Simulation summary

As2 Nb1 Ta1 (Imm2), biaxially strained by +1% in the (001) plane
functional: PET-OMat-S (machine-learned potential)
remark: without LO-TO splitting
highest phonon wavenumber at q = 0 (without LO–TO splitting): 264 cm-1

Fe1 Ge2 Ni1 O6 (R-3)
functional: MACE-MPA-0 (machine-learned potential)
remark: not the ground state; without LO-TO splitting
highest phonon wavenumber at q = 0 (without LO–TO splitting): 611 cm-1

C4 Ge1 Si4 Sn1 (Imm2)
functional: PET-OMat-S (machine-learned potential)
remark: without LO-TO splitting
highest phonon wavenumber at q = 0 (without LO–TO splitting): 741 cm-1

trigonal selenium, -0.75% uniaxial strain parallel to [11-20]
functional: revPBE+D3
remark: without LO-TO splitting
highest phonon wavenumber at q = 0 (without LO–TO splitting): 212 cm-1
measured: unstrained Se (trigonal, P3121): highest zone-centre phonon 233 cm⁻¹ (vibrational spectroscopy)

O6 Pb2 Sc1 Ta1 (Pmm2)
functional: PBEsol
remark: without LO-TO splitting
highest phonon wavenumber at q = 0 (without LO–TO splitting): 741 cm-1
measured: O6 Pb2 Sc1 Ta1 (Fm-3m): highest zone-centre phonon 830 cm⁻¹ (Raman scattering)

O3 Sn1 Zr1 (R3m), biaxially strained by +1% in the (0001) plane
functional: PBE+D3(BJ)-ATM
remark: without LO-TO splitting
highest phonon wavenumber at q = 0 (without LO–TO splitting): 552 cm-1

Ge1 O4 Sn1 (P-4m2), in the HfSnO4 lattice
functional: PET-OMAD-S (machine-learned potential)
remark: without LO-TO splitting
highest phonon wavenumber at q = 0 (without LO–TO splitting): 684 cm-1

As2 In5 N3 (I-4m2)
functional: PBEsol
remark: without LO-TO splitting
highest phonon wavenumber at q = 0 (without LO–TO splitting): 465 cm-1

Hf2 In2 O7 (C2/m)
functional: SevenNet-l3i5 (machine-learned potential)
remark: without LO-TO splitting
highest phonon wavenumber at q = 0 (without LO–TO splitting): 876 cm-1

K1 Li1 Te2 (P63/mmc)
functional: PW91
remark: without LO-TO splitting
highest phonon wavenumber at q = 0 (without LO–TO splitting): 185 cm-1

Ga2AlSb3 (P3m1), +2% biaxial strain in the (10-10) plane, other dimensions held
functional: PBEsol
remark: without LO-TO splitting
highest phonon wavenumber at q = 0 (without LO–TO splitting): 306 cm-1

Mg2 Pd1 (P6222)
functional: MACE-MPA-0 (machine-learned potential)
remark: without LO-TO splitting
highest phonon wavenumber at q = 0 (without LO–TO splitting): 266 cm-1

Al4 S1 Se1 Te2 (P3m1)
functional: MACE-MPA-0+D3(BJ) (machine-learned potential)
remark: without LO-TO splitting
highest phonon wavenumber at q = 0 (without LO–TO splitting): 400 cm-1

P1 Sb1 Sr1 (P4/nmm)
functional: PBEsol
remark: without LO-TO splitting
highest phonon wavenumber at q = 0 (without LO–TO splitting): 354 cm-1

bismuth vanadate (BiVO4) (Cmmm), in the BiNbO4 lattice
functional: vdW-DF-cx
remark: without LO-TO splitting
highest phonon wavenumber at q = 0 (without LO–TO splitting): 630 cm-1
measured: unstrained BiVO4 (C2/c): highest zone-centre phonon 820 cm⁻¹ (powder, symmetric V-O stretching, Raman-active modes only, Raman spectroscopy)

K4BeP2 (R-3m)
functional: PBE
remark: without LO-TO splitting
highest phonon wavenumber at q = 0 (without LO–TO splitting): 844 cm-1